DFT-PBE gives YScO3 (space group P3m1) a lowest optical phonon at the zone centre (negative if imaginary) of 148.5 cm⁻¹, a mean electronic relative permittivity of 4.756, a long-wavelength refractive index (mean over directions) of 2.181 and a birefringence (extraordinary less ordinary index) of -0.069. DFT-PBEsol predicts that SrZn2Sb2 (space group P-3m1) (at 1 GPa) has a lattice constant a of 4.455 Å, a lattice constant c of 7.544 Å, a density of 5.915 g/cm³, a mean distance to the nearest neighbour of 2.793 Å, a shortest distance from Sr to its first shell of neighbours of 3.276 Å and a longest distance from Sr to its first shell of neighbours of 3.276 Å. In the lab, SrZn2Sb2 (P-3m1) at ambient pressure shows a = 4.5, c = 7.716 Å (diffraction). DFT-r2SCAN predicts that HfNbTa2Si2 (space group Amm2) (at p = 6 GPa) has a calculated band gap of 0.00 eV. DFT-PBEsol gives IrCu2 (space group I4/mmm) ((110) in-plane biaxial strain of -1.5%, no out-of-plane cell relaxation) (remark: doubtful) a mean in-plane stress, positive in tension of -8.008 GPa. DFT-PBE predicts that Cd5ZnS5Se (space group P3m1) (at p = 0.5 GPa) has a lowest optical phonon at the zone centre (negative if imaginary) of 25.36 cm⁻¹. DFT-PBEsol predicts that L12 TiPd3 (space group Pm-3m) (remark: doubtful) has a density of states within about 0.2 eV of the Fermi level of 0.324 states/eV per atom. GFN1-xTB (tight binding) predicts that InGa6As7 (space group R3m) (at p = 2 GPa) has a volume of 23.4 Å³ per atom. CHGNet 0.3.0 (machine-learned potential) predicts that Zr2TiPtSi4 (space group Pm) (+2% isotropic strain within the (100) plane) has an energy relative to the unstrained cell of 3.629 meV/atom and a mean in-plane stress, positive in tension of 1.785 GPa. DFT-PBE gives Hf4C3N (space group R-3m) (+2.4% biaxial strain in the (11-20) plane) a density of states within about 0.2 eV of the Fermi level of 0.152 states/eV per atom. HSE06@PBE predicts that 1T-HfS2 (+0.8% isotropic strain within the (0001) plane) has a calculated band gap of 1.81 eV. Experimentally, unstrained HfS2 (P-3m1) has a band gap of 2.0 eV (indirect). PBE+U gives LiMn2PbF9 (space group C2/c) a net moment of 0.61 μB per atom. DFT-r2SCAN predicts that B4AsSb3 (space group Cm) (at 0.5 GPa) has a volume of 16.9 Å³ per atom.